According to PBEsol, AgInPBr [P2/m] (at p = 1.5 GPa) has a calculated bandgap energy of 0.00 eV. According to r2SCAN, orthorhombic lanthanum dititanate [Cmc21] (applied [010]–[100] shear of +3.6%) has a calculated bandgap energy of 3.28 eV. When unstrained La2Ti2O7 (monoclinic perovskite, P21) is measured, the band gap is 3.8 eV. According to r2SCAN, LaIr3Si2 [P6/mmm] (-2% biaxial strain in the (0001) plane) has a calculated bandgap energy of 0.00 eV. At the PBE level, TaNb2Ru3 [P4/mmm] shows a calculated bandgap energy of 0.00 eV. According to PBE, BeCdSeTe [R3m] has a calculated bandgap energy of 0.00 eV. At the r2SCAN level, TaWCN [Cm] shows a calculated bandgap energy of 0.00 eV. According to PBE, Ti2TaNbW4 [P2/m] (-0.75% [100] uniaxial strain) has a calculated bandgap energy of 0.00 eV. At the PBEsol level, alpha-tungsten diphosphide (applied [010]–[001] shear of +3%) shows a calculated bandgap energy of 0.00 eV. As measured, unstrained WP2 (Cmc21) has a band gap of 0 eV (a metal, no gap).